When KRbMg₃GeP₄ (space group P2, #3) is calculated with DFT-PBEsol, the atomic volume is 25 Å³ per atom.
We ran PBE0 on BaCa₂SeO₆ (space group R3̄, #148) ((0001) biaxial strain, ε = +2%) (remark: without LO-TO splitting) and found that its highest phonon wavenumber at q = 0 (without LO–TO splitting) is 690 cm⁻¹.
When CrSi₂ (space group Fddd, #70) ((001) biaxial strain, ε = +2%) is calculated with DFT-HSE06, the atomic volume is 12 Å³ per atom. Experiment gives unstrained CrSi2 (P6422) a volume of 12.02 Å³/atom (diffraction).
When Pb₃SeTe₂ (space group Immm, #71) is calculated with DFT-PBEsol, the lowest Γ-point phonon frequency excluding acoustic modes (imaginary reported as negative) is -29.93 cm⁻¹.
When SrZn₃O₄ (space group Pm3̄m, #221) is calculated with MACE-MPA-0 (machine-learned potential), the K0 is 138 GPa.
When Hf₈In (space group I4/mmm, #139) is calculated with r2SCAN+SOC, the DOS within ~0.4 eV of EF is 0.954 states/eV per atom.
When PtCoO₂ (space group R3̄m, #166) (sheared by +3% between the [11̄00] and [112̄0] axes) is calculated with DFT-r2SCAN, the electrical resistivity at 300 K is 4 μΩ cm. In experiments on unstrained PtCoO2 (delafossite 3R, R-3m), the resistivity is 1.8 μΩ cm (single crystal, in the basal plane, 295 K, electrical transport).
We ran MACE-MPA-0+D3(BJ) (machine-learned potential) on KNa4CuO2Se (space group P4/mmm) (-3% uniaxial strain along [001]) and found that its ΔE vs. the undeformed cell is 4.792 meV per atom and its uniaxial stress σ (positive in tension) is -2.651 GPa.
We ran MACE-MPA-0 (machine-learned potential) on Rh₄As₄Te₃S (space group Cm, #8) and found that its lowest Γ-point phonon frequency excluding acoustic modes (imaginary reported as negative) is 98.47 cm⁻¹.
We ran DFT-PBEsol on Zr₂CoGe (space group P2₁/m, #11) and found that its K0 is 145 GPa.
When CuCNSe (space group R3m, #160) is calculated with WC, the heat of formation is 0.4 eV per atom.
When Nb₂CuSn (space group P4/mmm, #123) is calculated with DFT-r2SCAN, the lowest Γ-point phonon frequency excluding acoustic modes (imaginary reported as negative) is 126.5 cm⁻¹, the phonon contribution to the basal-plane electrical resistivity at 300 K is 15.71 μΩ cm, the phonon-induced electrical resistivity in the c direction at 300 K is 18.97 μΩ cm and the mean free path of electrons at 300 K is 8.660 nm.
We ran DFT (LDA) on MnGaGe (space group P4/nmm, #129) ((100) biaxial strain, ε = -3.6%) and found that its DOS within ~0.2 eV of EF is 0.766 states/eV per atom, its spin polarisation of the electronic states near the Fermi level is -55.16 % and its largest local spin magnetic moment μ_spin is 1.686 Bohr magnetons. Measurements on unstrained MnGaGe (Cu2Sb type, P4/nmm) find an ordered moment of 1.66 μB (for Mn, M(I) site).
When ScBi3S6 (space group R-3) is calculated with SevenNet-l3i5 (machine-learned potential), the atomic volume is 27 Å³ per atom.
We ran optB88-vdW on CsCd₄P₂As (space group P4/mmm, #123) and found that its CBM effective mass is 0.07 m₀.
When ZnBeSe₂ (space group I4̄2d, #122) is calculated with r2SCAN+D3(BJ) (remark: without LO-TO splitting), the highest phonon wavenumber at q = 0 (without LO–TO splitting) is 525 cm⁻¹.
We ran HISS+SOC on HfWTi₂Si₄ (space group Pm, #6) (constrained to the HfZrTi₂Si₄ lattice) and found that its calculated electronic band gap is 0.0 eV.
We ran DFT-PBEsol on Cu₂Si (space group Fm3̄m, #225) and found that its DOS within ~0.2 eV of EF is 0.365 states/eV per atom, its mean Fermi velocity ⟨vF⟩ is 10.67 10⁵ m/s, its Voigt–Reuss–Hill shear modulus is 36.23 GPa, its aggregate Young's modulus Y (VRH) is 99.68 GPa, its single-crystal elastic constant C11 is 165.9 GPa and its single-crystal elastic constant C12 is 117.4 GPa.
When TaNb₂ (space group Cmmm, #65) is calculated with DFT-PBEsol, the lowest Γ-point phonon frequency excluding acoustic modes (imaginary reported as negative) is 98.04 cm⁻¹, the λep is 1.159 and the mean free path of electrons at 300 K is 2.752 nm.
When Cu₂TeF₆ (space group R3̄, #148) is calculated with r2SCAN+D3(BJ), the lowest Γ-point phonon frequency excluding acoustic modes (imaginary reported as negative) is -58.61 cm⁻¹.
We ran DFT-HSE06 on Zr₅Te (space group C2/m, #12) (remark: doubtful: it relaxed to a cell whose proportions differ from the given one's by over 8%) and found that its DOS within ~0.2 eV of EF is 0.671 states/eV per atom.
We ran DFT-PBEsol on VTa2Mo (space group P4/mmm) and found that its lowest Γ-point phonon frequency excluding acoustic modes (imaginary reported as negative) is 93.16 cm⁻¹, its phonon contribution to the basal-plane electrical resistivity at 300 K is 13.18 μΩ cm, its phonon-induced electrical resistivity in the c direction at 300 K is 13.01 μΩ cm, its λep is 0.736 and its mean free path of electrons at 300 K is 4.514 nm.
We ran DD-r2SCANH on CuAu-ordered Ga₀.₅Al₀.₅N (space group P4̄m2, #115) (sheared by +1.12% between the [100] and [001] axes) and found that its calculated electronic band gap is 4.8 eV.
When BN (space group P6̄m2, #187) (+1.5% [0001] uniaxial strain, lateral dimensions fixed) is calculated with SCAN+rVV10, the ΔE vs. the undeformed cell is -0.243 meV per atom and the uniaxial stress σ (positive in tension) is 0.474 GPa.
We ran r2SCAN+D3(BJ) on Ba₂Bi₃ (space group Immm, #71) ((001) biaxial strain, ε = +2%) and found that its atomic volume is 40 Å³ per atom. In the lab, unstrained Ba2Bi3 (Immm) shows a volume of 38.43 Å³/atom (293 K, diffraction).
When NaLi₂SbBr₆ (space group R3̄, #148) is calculated with DFT-r2SCAN, the static dielectric constant is 13.
We ran TM on FrK₂I₂Cl (space group Cm, #8) and found that its heat of formation is -1.8 eV per atom.
When AlRhF₆ (space group R3̄, #148) is calculated with DFT-r2SCAN, the CBM effective mass is 4.65 m₀.
We ran PET-OMat-S+D3(BJ) (machine-learned potential) on Rb2SeCl4IBr (space group I4mm) and found that its atomic volume is 31 Å³ per atom.
We ran DFT-HSE06 on PrAuSn (space group P6₃mc, #186) (constrained to the PrAuGe lattice) and found that its calculated electronic band gap is 0.0 eV.
We ran DFT-r2SCAN on Ba₂Sr₂Cd₄Si₃Ge (space group I4mm, #107) and found that its heat of formation is -0.4 eV per atom.
When Sr₂CuZn (space group R3m, #160) (constrained to the Sr₂PtZn lattice) is calculated with DFT-HSE06, the DOS within ~0.2 eV of EF is 0.579 states/eV per atom and the mean Fermi velocity ⟨vF⟩ is 6.003 10⁵ m/s.